First-principles data

Formula & Symmetry & Case & Functional & Remark & Result & observed \\
\hline
MgAuF5 & P-1 & neutral Mg interstitial, 28-atom cell & HSE06 & - & calculated occupied-unoccupied gap 2.014 eV & - \\
CsHg$_{2}$TlTe$_{2}$Se$_{2}$ & C2, monoclinic & - & CAM-B3LYP & - & optical transition energy (median) 7.330 eV & - \\
K$_{4}$Ag$_{3}$AuC$_{8}$ & Fmmm, orthorhombic & - & HSE06 & - & cell volume per atom 26.2 Å^3/atom & - \\
rutile MoO$_{2}$ (101) surface & P4$_{2}$/mnm, tetragonal & 7.8 Å thick film & r2SCAN & doubtful & net spin moment 0.20 μB/atom & - \\
CsTl$_{3}$K$_{4}$S$_{4}$ & Pm, monoclinic & - & HSE06 & - & effective mass of electrons 0.63 m₀ & - \\
Y5S6 & C2/m & - & r2SCAN & - & a-axis length 6.767 Å; unit-cell parameter b 11.70 Å; length of lattice vector c 6.739 Å; ρ$_{calc}$ 4.206 g/cm³; mean nearest-neighbor separation 2.743 Å; β (conventional cell) 109.5 deg & - \\
ScAl$_{2}$Si$_{2}$ (0001) surface & P$\bar{3}$m1, trigonal & 12.3 Å thick film & r2SCAN & - & surface energy γ 0.98 J/m^2 & - \\
Zn2Mo3O8 & P63mc & As substituting for O (next to 2 Mo and 1 Zn), 1 in 16 & r2SCAN & doubtful: the reference from which the result counts may be unsound & substitution energy E$_{sub}$ 5.60 eV & - \\
Sc$_{4}$Pd$_{2}$Al & R$\bar{3}$m, rhombohedral & neutral interstitial aluminum, 28-atom simulation cell & WC & - & D(E) averaged from about 0.4 eV below to about 0.4 eV above E$_{F}$ 0.861 states/eV per atom & - \\
CsLaTe$_{2}$ & R$\bar{3}$m, rhombohedral & tellurium-site bismuth, sublattice concentration 1/14 & r2SCAN+D3(BJ)-ATM & - & substitution energy E$_{sub}$ 2.81 eV & - \\
Ag3Cu2 & P4/nmm & - & MACE-MPA-0 (machine-learned potential) & - & heat of formation 0.03 eV atom⁻¹ & - \\
CrMnRuSb & F-43m & - & PBEsol & doubtful & net spin moment 0.50 μB/atom & - \\
Sc$_{4}$RhPt$_{2}$Zn (10$\bar{1}$0) surface & R$\bar{3}$m, rhombohedral & 5.3 Å thick film & r2SCAN & - & vacuum work function 3.41 eV & - \\
BaZnP & C2/m, monoclinic & - & PBEsol+D3 & doubtful: it includes the strain energy of another functional's geometry & heat of formation -0.67 eV atom⁻¹ & - \\
ScAlO$_{3}$ & P2$_{1}$/m, monoclinic & - & r2SCAN+rVV10 & - & cell volume per atom 11.8 Å^3/atom & ScAlO3 (Pnma): volume 9.30 Å³/atom (293 K, diffraction) \\
ScMoC$_{2}$ & - & slab cut parallel to the (11$\bar{2}$0) plane, slab thickness of about 8 Å, indexed in the ordered cell, Sc atoms nearest the surface replaced with Hf & PBEsol & - & vacuum work function 3.98 eV & - \\